Simulation summary

Formula, Symmetry, Functional, Enthalpy of formation [eV atom⁻¹], lab value
LaNiSnH2, P63/mmc, DFT (r2SCAN), -0.64, -
LiPb4GdTh6Cl36, #1, r2SCAN+rVV10, -2.21, -
Y2NiHfO6, #14, r2SCAN+U, -3.37, -
Hf4ZnPb2, #65, r2SCAN+rVV10, -0.10, -
Ba2Pt3Ge3, P63/mcm, r2SCAN+rVV10, -0.57, -
Ca10(AsO4)6(O2), #1, r2SCAN+rVV10, -2.53, -
NaMgH3 (sodium magnesium hydride), #62, DFT (r2SCAN), -0.30, formation enthalpy = -145 kJ/mol (from hydrogen's equilibrium pressures)
V3Ni10Cu5Pb2, #115, DFT (r2SCAN), -0.07, -
LuTh2SiC, #63, DFT (r2SCAN), -0.51, -
TcSn15Ge31Si16O, #1, HSEsol, 0.05, -
Mg2CdBe2Te5, P21, r2SCAN+rVV10, -0.67, -
Sr4As2Se, I-42d, DFT (r2SCAN), -1.66, -
La5YO8(NO3)2, #65, DFT (r2SCAN), -2.64, -
NaTa13Bi2, #123, r2SCAN+rVV10, -0.01, -
NaNbTeO6, #146, DFT (r2SCAN), -1.96, -
Ru2AlSi, #225, DFT (r2SCAN), -0.76, -